Simulation summary

We ran DFT (PBEsol) on rocksalt HfN (Fm-3m, #225) (biaxially strained by +1% in the (001) plane) (remark: without LO-TO splitting) and found that its highest-frequency Γ mode without LO–TO splitting is 513 cm-1.

We ran DFT (PBE) on the niobium molybdenum boride Nb₂MoB₆ (R-3m, #166) and found that its near-Fermi-level density of states (DOS, window half-width ≈ 0.4 eV) is 0.411 states/eV per atom, its polycrystalline shear modulus in the Voigt-Reuss-Hill approximation is 188.7 GPa, its aggregate Young's modulus Y (VRH) is 465.1 GPa, its highest Gamma-point phonon wavenumber of the calculated cell is 819.8 cm-1, its formation energy referenced to the P6/mmm phases of NbB₂ and MoB₂ is 4.260 meV/atom and its VRH Poisson's ratio is 0.232.

We ran DFT (LDA) on L11 CuPt (R-3m, #166) (remark: without LO-TO splitting) and found that its highest-frequency Γ mode without LO–TO splitting is 260 cm-1.

We ran DFT (LDA) on wurtzite ZnS (P63mc) (at 5 GPa) and found that its calculated direct gap Eg,dir is 2.462 eV. When ZnS (2H, P63mc) at ambient pressure is measured, the band gap is 3.91 eV (2 K, gap at Gamma).

We ran rSCAN on PdBiSe (P213) and found that its cell volume per atom is 22.9 Å³ per atom.

We ran optB88-vdW on the yttrium gallium nitride YGaN₂ (P-4m2, #115) (under 2.5 GPa) and found that its cell volume per atom is 14.8 Å³ per atom.

When defect chalcopyrite Al₂HgTe₄ is calculated with DFT (PBEsol), the bulk modulus B0 is 30 GPa.

We ran DFT (PBEsol) on AlGaBAs₃ (P3m1, #156) (biaxially strained by +3% in the (11-20) plane) and found that its lattice parameter a is 3.867 angstrom, its cell length c is 9.761 angstrom, its crystallographic density Dx is 4.468 g/cc, its average nearest-neighbor distance ⟨dNN⟩ is 2.287 angstrom, its distance from aluminum to the closest atom in its first coordination shell is 2.413 angstrom and its largest Al–ligand distance in the first coordination shell is 2.506 angstrom.

When the indium phosphide InP (uniaxially strained by -1.2% along [110]) is calculated with PET-MAD-S 1.6 (machine-learned potential), the cell volume per atom is 25.6 Å³ per atom. In the lab, unstrained InP (F-43m) shows a volume of 25.27 Å³/atom (diffraction).

When AlNb₂C MAX phase ((10-10) in-plane biaxial strain of -4.5%, no out-of-plane cell relaxation) is calculated with DFT (r2SCAN), the near-Fermi-level density of states (DOS, window half-width ≈ 0.2 eV) is 0.323 states/eV per atom, the strain energy is 91.86 meV/atom and the average of the two in-plane principal stresses (tension taken as positive) is -24.93 GPa.

We ran DFT (PBE) on wurtzite GaN (P63mc) and found that its cell volume per atom is 12.1 Å³ per atom. In the lab, it shows a volume of 11.52 Å³/atom (diffraction).

When intermetallic YAu (Pm-3m, #221) (in the YCu lattice) is calculated with DFT (PBEsol), the θD^el is 228.2 K.

When NaNCS (R3m) is calculated with r²SCAN+SOC, the cell volume per atom is 19.4 Å³ per atom. When NaNCS (Pnma) is measured, the volume is 19.36 Å³/atom (diffraction).

We ran DFT (PBE) on ordered Sc₀.₅Ga₀.₅N (P3m1, #156) and found that its polycrystalline shear modulus in the Voigt-Reuss-Hill approximation is 58.36 GPa, its aggregate Young's modulus Y (VRH) is 155.1 GPa, its elastic stiffness constant C11 is 253.0 GPa, its elastic stiffness constant C12 is 117.2 GPa and its elastic stiffness constant C13 is 111.6 GPa.

We ran DFT (r2SCAN) on CuAu-ordered In₀.₅Ga₀.₅Sb (P-4m2, #115) and found that its formation energy referenced to the F-43m phases of GaSb and InSb is 18.51 meV/atom.

When intermetallic RuRhAgCu (F-43m, #216) is calculated with DFT (LDA) (remark: doubtful), the cell volume per atom is 13.5 Å³ per atom.